DFT results

The (100) surface plane of ordered AlP0.4As0.6 (C2) (4.4 Å thick layer) was studied in HISS+SOC, where its calculated electronic band gap equals 0.7 eV. The (010) surface of CsRbIn2O2 (Cm) (7.1 Å film) was studied in LDA (remark: doubtful: the cells may differ in a second way, such as a distortion that only some of them made, so their differences needn't come from the stated change), where its surface formation energy equals 0.4 J/m^2. A neutral Ti-on-Sn antisite in Ti4AlSnC2 (P-6m2) (relative to the pure elements, supercell of 32 atoms) was studied in rev-vdW-DF2 (remark: doubtful: it includes the strain energy of another functional's geometry), where its ΔEf equals 0.9 eV. Within PBEsol, a neutral vacant Cd site (site 2 of 4) in ordered CdSe0.75Te0.25 (Pm) (32-atom supercell) is found to have a calculated widest DOS gap near the Fermi level EF of 0.660 eV and a calculated HOMO-LUMO gap of 0.000 eV. Mg2Ag3In (P-3m1) was studied in PET-OMAD-S (machine-learned potential), where its polycrystalline shear modulus in the Voigt-Reuss-Hill approximation equals 22.46 GPa, its Hill-averaged Young's modulus equals 61.10 GPa, its single-crystal elastic constant C11 equals 126.0 GPa, its single-crystal elastic constant C12 equals 53.19 GPa, its single-crystal elastic constant C13 equals 39.93 GPa and its single-crystal elastic constant C33 equals 137.8 GPa. Within r²SCAN, the (001) surface plane of Ru5AuGa6 (Immm) (19.1 Å thick layer) is found to have a surface formation energy of 1.9 J/m^2. Within HSE06+D3(BJ), CuP2 (P21/c) is found to have a calculated electronic band gap of 1.6 eV. When it is measured, the band gap is 1.55 eV (optical absorption edge at room temperature). Pd4Cd3Ag2 (Immm) was studied in r²SCAN, where its mass density equals 10.68 g/cm^3, its average nearest-neighbour interatomic distance equals 2.838 Å, its unit cell dimension a equals 3.953 Å, its unit-cell parameter b equals 8.665 Å, its unit-cell edge length c equals 8.882 Å and its mean interatomic distance between silver and its 12 nearest neighbouring atoms equals 2.895 Å.